Simulation summary

Crystal & Symmetry & Case & Functional & Calculated bandgap [eV] & expt. \\
\hline
NiPtSi2 & Pmn21 & 9 GPa & DFT (PBEsol) & 0.00 & - \\
cuprite (Cu2O) & - & - & r2SCANh & 1.56 & band gap = 2.0 eV (0 K) \\
cubic BaTiO3 & Pm-3m & +1.5% shear strain between [110] and [001] & PBE+U & 1.95 & unstrained BaTiO3 (Pm-3m): band gap = 3.41 eV (thermal gap from high-temperature equilibrium conductivity (above 600 C), conductivity minimum vs PO2) \\
AgO3Ta & Pm-3m & -1% biaxial strain parallel to (001) & GW (G₀W₀@PBE) & 2.70 & - \\
Cr3HfN4 & Cmmm & - & DFT (PBE) & 0.00 & - \\
anatase-type SnO2 & I41/amd & - & GW (G₀W₀@PBEsol) & 2.71 & SnO2 (rutile, P42/mnm): band gap = 3.7 eV (0 K) \\
Li8O6Pb & R-3 & -1.6% uniaxial strain parallel to [0001] & WC & 2.61 & - \\
ceria (CeO2) & Fm-3m & - & LAK & 2.14 & optical gap = 3.25 eV (from O 2p to Ce 4f states, at an unstated temperature, by diffuse reflectance) \\